Simulation summary

Calculations on Ni3SiO5 [R-3m, rhombohedral] with r2SCAN+U yield a mass density of 5.59 g/cc and a ΔE vs. competing phases of 0 meV/atom.
Calculations on Mg2MoSe3 [P-1, triclinic] with r2SCAN+rVV10 yield a mean atomic volume of 20.9 Å³ per atom.
Calculations on PNF2 [Cmc21, orthorhombic] with diffusion Monte Carlo on cohesion (with LDA's fixed nodes, against r2SCAN+rVV10) yield a DMC correction to the cohesive energy of -0.10 eV atom⁻¹.
With r2SCAN+rVV10, we obtain for YAl3Se6 [C2/c, monoclinic] a mass density of 4.21 g/cc, a ΔE vs. competing phases of 39 meV/atom and an E_coh of 4.43 eV atom⁻¹.
Calculations on Sc5MgSi [C2/m, monoclinic] with r2SCAN yield a net magnetic moment μ of 0.21 μ_B/atom.
Calculations on RbHg2Cd2As3 [Pmmm, orthorhombic] with r2SCAN+rVV10 yield a modulus of rigidity of 13 GPa and an elastic modulus of 34 GPa.
With r2SCAN, we obtain for BaMnO2 [Imma, orthorhombic] a compression modulus of 82 GPa.
Calculations on Ca2Mg3CdNiS7 [Pc, monoclinic] with r2SCAN yield a ΔHf of -1.47 eV atom⁻¹.
With r2SCAN+rVV10, we obtain for CrFe3As3 [Cm] a max. atomic moment of 2.95 μ_B, a spontaneous magnetization of 1.23 T, an abs((N_↑ − N_↓)/(N_↑ + N_↓)) at EF of 11 % and an energy by which FM order is favored over the best competing order of 13 meV per magnetic atom.
With r2SCAN, we obtain for La3Co2C3 [Pm, monoclinic] a mean atomic volume of 18.1 Å³ per atom.
With HSE06, we obtain for CsFeO2 [Cc, monoclinic] a max. atomic moment of 3.71 μ_B, a spontaneous magnetization of 0.00 T and an energy by which FM order is favored over the best competing order of -334 meV per magnetic atom. In experiments on CsFeO2 (Pbca), the ordered moment is 3.9 μB (for Fe, neutron powder diffraction).
Calculations on Ba2WPN5 [Pnma, orthorhombic] with r2SCAN yield a mean atomic volume of 18.1 Å³ per atom.
Calculations on SZO [Imma, orthorhombic] with r2SCAN yield a mass density of 5.41 g/cc, a ΔE vs. competing phases of -33 meV/atom and an E_coh of 6.79 eV atom⁻¹. In the lab, SrZrO3 (Pnma) shows a density of 5.45 g/cm³.
With r2SCAN+U, we obtain for NiSc2O5 [P42/mbc, tetragonal] a calculated Eg of 0.94 eV.
Calculations on Sc2SnTe4 [C2/m] (no spin) with r2SCAN+rVV10 yield a mean atomic volume of 31.2 Å³ per atom.
With r2SCAN, we obtain for Ti2NbAl2 [C2/m, monoclinic] a ΔHf of -0.36 eV atom⁻¹.